Simulation summary

Formula	Symmetry	System	lab value	Functional	Result
Pd4 Pt1	R3̄m, #166	+1% uniaxial strain along [0001]	-	GGA-PBEsol	electronic density of states near the Fermi level (within about 0.2 eV) 1.999 states/eV per atom; E(ε) − E(0) 0.924 meV per atom; uniaxial stress σ (positive in tension) 2.088 GPa
Mn1 O2	P4₂nm, #102	+2% biaxial strain in the (001) plane	unstrained Mn1 O2 (P42/mnm): volume 9.25 Å³/atom (diffraction)	PET-OMat-S+D3(BJ) (machine-learned potential)	volume 9.9 Å^3/atom